First-principles data

We ran MACE-MPA-0 (machine-learned potential) on defect chalcopyrite HgGa2S4 and found that its volume is 23.9 Å³ per atom. Experiment gives it a volume of 22.21 Å³/atom (diffraction).